{"formula": "2H-SnS₂", "case": "bromine incorporated on the sulfur sublattice (Br_S), +1.6% biaxial strain in the (0001) plane, 1/18 doping", "xc": "DFT (LDA)", "remark": "doubtful: it includes the strain energy of another functional's geometry", "energy of substitution [eV]": -0.27}
{"formula": "trigonal NbWSe₃Te", "sg": "P3m1", "xc": "DFT-r2SCAN", "remark": "doubtful", "DOS near E_F (about ±0.4 eV) [states/eV per atom]": 0.451}
{"formula": "trigonal ordered SnSe₀.₅S₁.₅", "sg": "P3̄m1", "xc": "HSEsol", "calculated E_g^dir [eV]": 1.924}
{"formula": "rhombohedral Y₃ScIn₄O₁₂", "sg": "R3", "xc": "SevenNet-0 (machine-learned potential)", "bulk modulus B_0 [GPa]": 143}
{"formula": "tetragonal LaYN₂", "sg": "P4/mmm", "xc": "optB88-vdW", "remark": "doubtful: it includes the strain energy of another functional's geometry", "excess enthalpy over a mechanical mixture of Fm3̄m LaN and Fm3̄m YN [meV per atom]": 99.42}
{"formula": "trigonal In₃AsSb₂", "sg": "P3m1", "case": "neutral missing antimony atom (V_Sb) (site 2 of 2), supercell size: 24 atoms, reference: pure elements", "xc": "DFT-PBEsol", "E_form [eV]": 2.02}
{"formula": "BaNi2As2", "sg": "C2/m", "case": "(001) surface, 11.9 Å film", "xc": "PET-OMat-S (machine-learned potential)", "surface energy per unit area [J m⁻²]": 0.50}
{"formula": "Al5As4Sb", "sg": "R3m", "case": "Si substituting for Al (site 1 of 5), 1 in 20", "xc": "PET-OMat-S (machine-learned potential)", "energy of substitution [eV]": 1.41}
{"formula": "hexagonal Cu₃Sn", "sg": "P6₃/mmc", "case": "neutral nitrogen interstitial (Nᵢ), periodic cell with 24 atoms", "xc": "DFT-r2SCAN", "DOS near E_F (about ±0.4 eV) [states/eV per atom]": 0.292}
{"formula": "tetragonal In₃As₂Sb", "sg": "I4̄m2", "xc": "SCAN", "calculated energy gap between occupied and unoccupied states [eV]": 0.000}
{"formula": "Mg2CdZn3S3Se3", "sg": "P31m", "xc": "PET-OMAD-S (machine-learned potential)", "formation enthalpy [eV/atom]": -0.86}
{"formula": "orthorhombic ordered In₀.₅Ga₀.₅Te", "sg": "I222", "xc": "DFT-r2SCAN", "remark": "doubtful: it includes the strain energy of another functional's geometry", "excess enthalpy over a mechanical mixture of I4/mcm InTe and I4/mcm GaTe [meV per atom]": 6.706}
{"formula": "cubic CoFe (110) surface", "sg": "Pm3̄m", "case": "9.9 Å thick film", "xc": "DFT-PBE", "remark": "doubtful: it includes the strain energy of another functional's geometry", "surface energy per unit area [J m⁻²]": 2.28}
{"formula": "tetragonal LiCoAs", "sg": "P4/nmm", "case": "neutral missing lithium atom (V_Li), supercell size: 24 atoms, reference: pure elements", "xc": "DFT (LDA)", "remark": "doubtful: it includes the strain energy of another functional's geometry", "E_form [eV]": 1.49}
{"formula": "orthorhombic ordered In₀.₄Al₀.₆P (100) surface", "sg": "Imm2", "case": "8.0 Å thick film", "xc": "RPBE+D3(BJ)", "remark": "doubtful: it includes the strain energy of another functional's geometry", "surface energy per unit area [J m⁻²]": 1.21}
{"formula": "orthorhombic TiMoP₂", "sg": "Imm2", "case": "sulfur incorporated on the phosphorus sublattice (S_P) (next to 4 Mo and 2 Ti), on 1 of 18 sublattice sites", "xc": "PET-OMat-S (machine-learned potential)", "energy of substitution [eV]": -0.04}
{"formula": "monoclinic As₂Se₃", "sg": "P2₁/c", "case": "isolated sheet, 1-layer", "xc": "HSEsol", "E_vac − E_VBM [eV]": 5.82}
{"formula": "Rh₂S₃", "case": "(0001) slab, with a thickness of about 8 Å", "xc": "DFT-PBE", "E_vac − E_VBM [eV]": 5.11}
{"formula": "sapphire (Al₂O₃)", "case": "(0001) face, 8.7 Å thick film", "xc": "r2SCAN+D4", "E_vac − E_VBM [eV]": 6.88}
{"formula": "monoclinic InGa₂P₃", "sg": "Cm", "case": "tin incorporated on the phosphorus sublattice (Sn_P) (next to 3 Ga and 1 In), -3.6% biaxial strain in the (112̄0) plane (cubic {110}), 1 in 12 substituted", "xc": "PET-OMAD-S (machine-learned potential)", "energy of substitution [eV]": 1.84}
{"formula": "TiAg", "sg": "P4/nmm", "case": "(100) surface, 5.7 Å film", "xc": "DFT-PBE", "remark": "doubtful: it includes the strain energy of another functional's geometry", "surface energy per unit area [J m⁻²]": 1.55}
{"formula": "tetragonal PaBr₄ (101) surface", "sg": "I4₁/amd", "case": "11.8 Å thick film", "xc": "DFT-r2SCAN", "remark": "doubtful: it includes the strain energy of another functional's geometry", "surface energy per unit area [J m⁻²]": 0.01}
{"formula": "monoclinic ordered In₀.₆Ga₀.₄As (112̄0) surface", "sg": "Cm", "case": "6.3 Å thick film", "xc": "DFT-r2SCAN", "mean nearest-neighbour distance [Å]": 2.518, "z_max − z_min of the slab's atomic positions [Å]": 4.862, "shortest interatomic distance [Å]": 2.421}
{"formula": "α-GeTe (112̄0) surface", "sg": "R3m", "case": "4.2 Å thick film", "xc": "DFT-r2SCAN", "remark": "doubtful: it includes the strain energy of another functional's geometry", "surface energy per unit area [J m⁻²]": 0.21}
{"formula": "LiInO2", "sg": "I41/amd", "case": "Mn substituting for Li, 1 in 8", "xc": "HSE03", "remark": "doubtful: the moment doesn't fit the electron count, so bands are partly filled on this k-mesh", "calculated maximum gap around the Fermi energy [eV]": 1.181, "calculated energy gap between occupied and unoccupied states [eV]": 0.000, "total magnetic moment per cell [μ_B]": 4.75, "largest atomic spin magnetic moment [μ_B]": 4.563, "observed": "undoped LiInO2 (tetragonal, I41/amd): band gap 4.0 eV (powder, UV-vis diffuse reflectance)"}
{"formula": "CaMoO4", "case": "(001) film, about 8 Å thick, with S for the outermost O", "xc": "DFT-PBEsol", "calculated E_g [eV]": 1.66}
{"formula": "monoclinic Fe₃CoPdNi (010) surface", "sg": "Cm", "case": "5.4 Å thick film", "xc": "DFT-PBEsol", "DOS near E_F (about ±0.2 eV) [states/eV per atom]": 1.058, "spin polarization near E_F [%]": -67.18, "largest atomic spin magnetic moment [μ_B]": 2.957}
{"formula": "KNO₃ phase IV", "xc": "MACE-MPA-0 (machine-learned potential)", "remark": "doubtful: it relaxed to a cell whose proportions differ from the given one's by over 8%", "cell volume per atom [Å^3/atom]": 17.0, "observed": "volume 15.96 Å³/atom (298 K, diffraction)"}
{"formula": "trigonal Ge₂Si", "sg": "P3m1", "case": "neutral germanium on the silicon site (Ge_Si) (site 2 of 4), periodic cell with 36 atoms", "xc": "DFT-r2SCAN", "calculated maximum gap around the Fermi energy [eV]": 0.671, "calculated energy gap between occupied and unoccupied states [eV]": 0.671}
{"formula": "triclinic Y₄Al₂SnPbSi₄", "sg": "P1̄", "xc": "MACE-MPA-0 (machine-learned potential)", "polycrystalline shear modulus in the Voigt-Reuss-Hill approximation [GPa]": 37.97, "E_VRH [GPa]": 96.51, "highest phonon frequency at q = 0 for the cell used in the calculation [cm⁻¹]": 290.6, "excess enthalpy over a mechanical mixture of C2/m Y₂AlSnSi₂ and C2/m Y₂AlPbSi₂ [meV per atom]": 4.716}
{"formula": "monoclinic Y₂Ga₂AlN₅", "sg": "Cm", "xc": "DFT-PBE", "hole conductivity effective mass (directional harmonic mean) [m_0]": 0.565}
{"formula": "CuPt-ordered Ga2AsSb", "sg": "R3m", "xc": "PET-OMAD-S (machine-learned potential)", "cell volume per atom [Å^3/atom]": 25.6}